Calculated properties

PBE0@PBE predicts that K₃Cl₂Br (P3̄m1, #164) has a calculated direct band gap of 6.651 eV. GGA-PBE gives defect stannite zinc indium selenide (I4̄2m, #121) a harmonic average of the effective mass of holes over crystal directions of 0.263 m0. GGA-PBEsol predicts that calcium difluoride (Fm3̄m, #225) (+3% [001] uniaxial strain) has a strain energy of 4.715 meV atom⁻¹ and a σ_uniaxial (tensile > 0) of 4.208 GPa. rev-vdW-DF2 gives MoTaSe₂Te₂ (P3m1, #156) a heat of formation of -0.49 eV/atom. MACE-MPA-0 (machine-learned potential) gives Hf3SnO8 (C222) a volume of 14.2 Å3/atom. GGA-PBEsol predicts that Ru2GeSi (P21/m) has a ⟨d⟩ from the Ru site to its 10 NNs of 2.666 angstrom. GGA-PBE gives InAl₆Sb₇ (R3m, #160) (lattice fixed to that of InGa₆Sb₇) an electron band mass of 0.06 m0. SevenNet-0 (machine-learned potential) gives carborundum (P3m1, #156) (remark: without LO-TO splitting) a highest-frequency Γ mode without LO–TO splitting of 1018 cm-1. Measurements on SiC (3-layer polytype, F-43m) find a highest zone-centre phonon of 795 cm⁻¹ (Raman). MACE-MPA-0 (machine-learned potential) predicts that B1 hafnium(IV) carbide (under biaxial strain of +3% in the (110) plane, other dimensions fixed) has a strain energy of 45.02 meV atom⁻¹ and a mean biaxial stress (tension positive) of 17.32 GPa. AM05 gives VHI (P6₃/mmc, #194) a magnetic moment of 1.00 μB/atom. r²SCAN predicts that 8H-zinc(II) sulfide (P6₃mc, #186) (biaxial ε_∥ = -1.2%, (0001) plane) has an electron band mass of 0.20 m0. In the lab, unstrained ZnS (hexagonal (C6v)) shows an electron mass of 0.28 m_e (single crystal). PBE+D3(BJ) gives 3R-gallium monoselenide (biaxial ε_∥ = -1.5%, (0001) plane) a unit cell dimension a of 3.717 angstrom, a unit-cell edge length c of 23.98 angstrom, a ρ of 5.164 g/cc, an average nearest-neighbor distance ⟨d_NN⟩ of 2.451 angstrom, a shortest Ga nearest-neighbour distance of 2.441 angstrom and a longest Ga–neighbour distance in the first coordination sphere of 2.461 angstrom. Experiment gives unstrained GaSe (phase not stated) a density of 5040 kg/m³. Experiment gives unstrained GaSe (γ, R3m) a = 3.747, c = 23.91 Å. PBEsol0 gives YScInN₃ (Imm2, #44) a calculated bandgap energy of 2.93 eV. GGA-PBE predicts that Ca3Ag3P2Sb (P-6) has a heat of formation of -0.72 eV/atom. MACE-MPA-0 (machine-learned potential) predicts that SrGa₂As₂ (P2₁/c, #14) (biaxial ε_∥ = -3%, (001) plane) has a strain energy of 8.072 meV atom⁻¹ and a mean biaxial stress (tension positive) of -1.726 GPa. GGA-PBEsol predicts that lutetium orthotantalate (P4̄m2, #115) (P = 6 GPa) (remark: doubtful) has a unit-cell edge length c of 5.155 angstrom, an average nearest-neighbor distance ⟨d_NN⟩ of 2.064 angstrom and a longest O–neighbour distance in the first coordination sphere of 2.508 angstrom.